Computed values

Compound & Symmetry & Theory & Remark & Cell volume per atom [Å³/atom] & measured \\
\hline
Cd$_5$Se$_4$Te & F222 & DFT (PBE) & - & 31.0 & - \\
LiAgNb2Te6 & C2/m & DFT (PBEsol) & - & 24.6 & - \\
Mn$_3$MgNa$_2$O$_8$ & R$\bar{3}$m & DFT (PBE) & - & 11.1 & - \\
ReMoS$_4$ & Cm & DFT-LDA & - & 16.6 & - \\
Al$_{2}$InGaN$_{2}$As$_{2}$ & Cmm2 & DFT (PBE) & - & 17.6 & - \\
SnSSe & Cm & PET-MAD-S 1.6+D3(BJ) (machine-learned potential) & - & 24.5 & - \\
Sn$_2$Hf$_2$TeS$_3$Se$_4$ & P1 & r2SCAN meta-GGA & - & 32.5 & - \\
AuCu3-type Bi$_3$La & - & MACE-MPA-0 (machine-learned potential) & - & 31.5 & - \\
AlGaNAs & P3m1 & rev-vdW-DF2 & - & 17.1 & - \\
Al$_3$In$_3$Au$_2$Co$_2$ & Pm & DFT (PBE) & - & 18.0 & - \\
VLiF$_4$ & I4$_1$/a & DFT (PBEsol) & - & 9.5 & - \\
lithium aluminium hydride & P$\bar{4}$3m & DFT (PBEsol) & - & 10.7 & LiAlH4 (P21/c): volume = 11.47 Å³/atom (diffraction) \\
Hf$_2$CSi & Imm2 & DFT (PBEsol) & - & 14.3 & - \\
Zn$_2$CaP$_2$ & P$\bar{3}$m1 & r2SCAN meta-GGA & - & 19.0 & volume = 19.31 Å³/atom (diffraction) \\
keatite (silica) & P4$_3$2$_1$2 & MACE-MPA-0+D3(BJ) (machine-learned potential) & doubtful: it relaxed to a cell whose proportions differ from the given one's by over 8% & 13.5 & volume = 13.22 Å³/atom (293 K, diffraction) \\
Al$_4$As$_3$P & P$\bar{4}$3m & PET-OMat-S (machine-learned potential) & - & 22.8 & - \\
CdZnTe$_2$ & P$\bar{4}$m2 & bond-order (force field) & - & 30.6 & - \\
AlSc$_2$YN$_4$ & P2/m & vdW-DF-cx & - & 11.5 & - \\
A-lanthana & - & DFT (PBEsol) & - & 15.9 & La2O3 (Ia-3): volume = 18.62 Å³/atom (diffraction) \\
Ge$_2$SnSiO$_8$ & Pm & DFT (PBEsol) & - & 9.7 & - \\
Zn$_2$Mg$_3$CdSe$_6$ & P3m1 & r²SCAN+D4 & - & 25.2 & - \\
Ge4SSeTe2 & P2_1/m & rev-vdW-DF2 & - & 24.6 & - \\
ZnAlInO$_4$ & R3m & DFT (PBE) & - & 11.6 & - \\
L12 Al$_3$Li & - & r2SCAN meta-GGA & - & 16.0 & - \\
TaWGeSi$_3$ & P4mm & MACE-MPA-0 (machine-learned potential) & - & 14.3 & - \\
GaInSc$_2$O$_6$ & R3 & SevenNet-l3i5 (machine-learned potential) & - & 11.8 & - \\
dimolybdenum nitride & R$\bar{3}$m & PET-OMat-S (machine-learned potential) & - & 12.1 & Mo2N (I41/amd): volume = 11.76 Å³/atom (diffraction) \\
Al$_3$GaTiZr$_3$ & Pm & MACE-MPA-0 (machine-learned potential) & - & 18.4 & - \\
PbSeO3 & P21/m & DFT-LDA & - & 14.9 & volume = 16.00 Å³/atom (diffraction) \\
Zn$_2$SSe & R3m & DFT-LDA & - & 20.5 & - \\
LiH2OCl & Cmcm & DFT (PBE) & - & 11.5 & volume = 11.10 Å³/atom (diffraction) \\
W$_6$Nb$_5$Ta & Cm & PET-OMat-S (machine-learned potential) & - & 17.1 & - \\